Calculated properties

PtCu<sub>2</sub> intermetallic (I4/mmm), (001)-oriented surface, 14.7 Å film | DFT (LDA) | work function 4.78 eV
TiTaGe2 (Amm2), (010) surface, 9.1 Å film | DFT-PBE | work function 3.77 eV
ordered Sc<sub>0.25</sub>In<sub>0.25</sub>Al<sub>0.5</sub>N(11-20) surface (R-3m), 7.7 Å film | rev-vdW-DF2 | work function 4.57 eV
RhCuAl<sub>4</sub> intermetallic (I422), (100)-oriented surface, 12.1 Å film | DFT-PBEsol | work function 4.28 eV
RhCo intermetallic (R-3m), (11-20)-oriented surface, 4.0 Å film | DFT-PBE | work function 4.34 eV
WTe<sub>2</sub> (tungsten telluride), 2D sheet | DFT-PBEsol | work function 4.43 eV
C54 TiGe2 (Fddd), (010) surface, 10.8 Å film | DFT-r2SCAN | work function 4.67 eV
ZnFeTe<sub>2</sub> (zinc iron telluride) (P-3m1), (11-20)-oriented surface, 8.3 Å film | DFT-PBEsol (remark: doubtful) | work function 4.55 eV
RuNiSi<sub>2</sub> (ruthenium nickel silicide) (P2<sub>1</sub>), (001)-oriented surface, 4.6 Å film | DFT-PBEsol | work function 4.52 eV
rhombohedral Bi1 Ge1 Sb1 Te4 (R3m, rhombohedral), sheet, number of layers: 2 | DFT (LDA) (remark: doubtful) | work function 4.23 eV
KFe2As2 (I4/mmm), (101) surface, 3.6 Å film | DFT-PBE | work function 4.26 eV
TaNbSe<sub>3</sub> (tantalum niobium selenide) (P2<sub>1</sub>/m), (010)-oriented surface, 6.9 Å film | DFT-PBE | work function 4.77 eV
PdAu<sub>3</sub> intermetallic, (111) thin film, about 9 Å thick, with Cd for the outermost Au | DFT-PBEsol | work function 4.56 eV
RuIr intermetallic (P-6m2), (11-20)-oriented surface, 5.4 Å film | DFT-PBEsol | work function 4.81 eV
Co, (10-10) film, about 11 Å thick, with Ru for the outermost Co | DFT-PBE | work function 4.88 eV
trigonal Te(0001) surface, 9.9 Å film | DFT-HSE06 | work function 4.66 eV; vs experiment: Te (P3121): work function = 4.95 eV
Cd, (001) thin film, about 11 Å thick | DFT-PBE | work function 4.16 eV
CuO (copper oxide) (P4<sub>2</sub>/mmc), (101)-oriented surface, 10.3 Å film | DFT-r2SCAN | work function 5.57 eV; vs experiment: CuO (tenorite, C2/c): work function = 5.3 eV
IrSi, (100) film, about 8 Å thick, with Cu for the outermost Si | DFT-r2SCAN | work function 4.91 eV
epsilon-CoSi(001) surface, 6.6 Å film | rSCAN | work function 4.65 eV; vs experiment: CoSi (P213): work function = 4.87 eV (polycrystal)
TiSe (titanium selenide) (Pnma), (100)-oriented surface, 12.8 Å film | DFT (LDA) | work function 4.97 eV
Ni2AsBi (P-6m2), (11-20) surface, 7.6 Å film | DFT-PBEsol | work function 4.59 eV
SrAlGe (strontium aluminum germanide) (P-6m2), (11-20)-oriented surface, 10.8 Å film | DFT-PBE | work function 3.72 eV
AuIn intermetallic, (110) thin film, about 8 Å thick, with Ag for the outermost Au | DFT-PBEsol | work function 4.35 eV
Ti, (0001) thin film, about 12 Å thick, with Cu for the outermost Ti | vdW-DF-cx | work function 3.76 eV
Ti<sub>3</sub>Ta<sub>2</sub>NbC<sub>6</sub> (titanium tantalum niobium carbide) (C2/m), (100)-oriented surface, 9.3 Å film | DFT-PBEsol | work function 4.07 eV
CaSn intermetallic (Cmcm), (010)-oriented surface, 11.3 Å film | DFT (LDA) | work function 2.74 eV
Ag3O4 (P21/c), (010) surface, 4.6 Å film | r2SCAN+D3(BJ) | work function 6.46 eV
AuCu<sub>3</sub>Sn<sub>4</sub> intermetallic (C2/m), (010)-oriented surface, 4.2 Å film | RPBE | work function 4.21 eV
YPt<sub>2</sub>Si<sub>2</sub> (yttrium platinum silicide) (P4/nmm), (100)-oriented surface, 6.3 Å film | DFT-PBE | work function 4.37 eV
NiAs (nickel arsenide), (10-10) thin film, about 9 Å thick, with Sb for the outermost As | DFT-PBEsol | work function 4.50 eV
NbWS4 (Pm), sheet, 1 layer | rev-vdW-DF2 | work function 6.03 eV